First-principles data

We ran DFT-PBEsol on Ir4As4Te3Se (R3) and found that its formation energy is -0.46 eV atom⁻¹.
We ran HSE06+BSE on RbCdSbCl6 (P312) ((0001) biaxial strain, ε = +1.2%) and found that its ground-state direct-exciton binding energy is 0.992 eV, its first bright exciton energy E_X is 3.363 eV and its refractive index at 589 nm including excitonic effects is 2.053.
We ran PET-OMat-S (machine-learned potential) on Ba2LuGaAu2Te6 (C2/m) and found that its bulk modulus is 33 GPa.
When the Ru-Co-Al compound RuCo4Al5 (P4/mmm) is calculated with r²SCAN+rVV10, the formation energy is -0.56 eV atom⁻¹.
We ran HSE06+D3(BJ) on vanadium tin telluride (V2Sn3Te10) (C2/m) and found that its near-Fermi-level density of states (DOS, window half-width ≈ 0.4 eV) is 0.370 states/eV per atom, its spin polarization near the Fermi level is 0.27 % and its maximum site-projected spin moment is 1.972 μB.
When tantalum phosphide (TaP) (P-62m) is calculated with DFT-PBEsol, the near-Fermi-level density of states (DOS, window half-width ≈ 0.2 eV) is 0.398 states/eV per atom.
When KFeP (P4/nmm) (at 1.5 GPa) is calculated with DFT-r2SCAN, the near-Fermi-level density of states (DOS, window half-width ≈ 0.2 eV) is 0.506 states/eV per atom.
When the Au-In-Sn compound Au3InSn2 (P6/mmm) is calculated with MACE-MPA-0 (machine-learned potential) (remark: doubtful: it relaxed to a cell whose proportions differ from the given one's by over 8%), the elastic stiffness c44 is 2.37 GPa and the polycrystalline Poisson's ratio ν (Hill average) is 0.441.
We ran DFT-PBEsol on the Ti-W compound Ti4W5 (P-3m1) ((10-10) biaxial strain, ε = -1%) and found that its cell volume per atom is 15.5 Å³/atom.
When LaPtIn4Ga2 (P4/mmm) (-3% biaxial strain in the (001) plane) is calculated with DFT-PBEsol, the near-Fermi-level density of states (DOS, window half-width ≈ 0.2 eV) is 0.257 states/eV per atom, the elastic strain energy is 15.67 meV atom⁻¹ and the direction-averaged in-plane stress σ_ip (positive for tension) is -3.575 GPa.
We ran DFT-r2SCAN on Li2ZnBr2I2 (P1) and found that its electron band mass is 0.42 m_e.
We ran DFT (LDA) on tungsten arsenide (WAs4) (C2/c) and found that its theoretical band gap is 0.00 eV.
When the Nb-Co-Ti compound NbCo4Ti5 (P4/mmm) (P = 3 GPa) is calculated with DFT-PBEsol, the cell volume per atom is 13.2 Å³/atom.
We ran PET-MAD-S 1.6 (machine-learned potential) on Pb3CdSnTe5 (R3m) (R3m order with 21% unlike pairs) and found that its ΔE relative to the R3m ordered structure (29% unlike pairs) is 0.948 meV atom⁻¹.
When CF-type CaAl2O4 (P = 8 GPa) is calculated with LC-ωPBE, the theoretical lowest direct band-gap energy E_dir is 12.68 eV.
When hafnium oxide (HfO3) (Cmcm) is calculated with DD-RSH-CAM, the onset of the high-absorption region (α ≥ 10/μm) is 10.16 eV, the optical reflectance for 589 nm light is 7.940 %, the index of refraction n for 589 nm light is 1.785, the imaginary refractive index (589 nm) is 0.000, the index of refraction n for 193 nm light is 1.918 and the imaginary refractive index (193 nm) is 0.000.
We ran MACE-MPA-0 (machine-learned potential) on scandium titanium nitride (ScTi3N4) (P63/mmc) and found that its cell volume per atom is 9.9 Å³/atom.
When SrY2F8 (P4/mmm) is calculated with DFT-PBEsol, the cell volume per atom is 15.2 Å³/atom.
When LiLaPd (P-62m) is calculated with DFT-r2SCAN, the formation energy is -0.57 eV atom⁻¹.
We ran r²SCAN+rVV10 on HfNbZrS6 (R3) and found that its formation energy is -1.63 eV atom⁻¹.
When the Ni-Co-Cu-In compound Ni2CoCuIn2 (P3m1) ((0001) biaxial strain, ε = +3%) is calculated with PBEsol+DMFT, the theoretical band gap is 0.00 eV.
When Ga2TeSe (Ima2) ((001) biaxial strain, ε = -1.5%) is calculated with mBJ, the theoretical lowest direct band-gap energy E_dir is 0.345 eV. When GaTe0.5Se0.5 (alloy, monoclinic, C2/m) is measured, the band gap is 1.8 eV (nanostructure, photoluminescence).
When scandium hafnium nitride (Sc3HfN4) (Cmmm) (uniaxial strain ∥ [001]: -2%) is calculated with MACE-MPA-0 (machine-learned potential), the cell volume per atom is 11.3 Å³/atom.
We ran PET-MAD-S 1.6+D3(BJ) (machine-learned potential) on HfTe2I2 (P-1) and found that its cell volume per atom is 34.8 Å³/atom.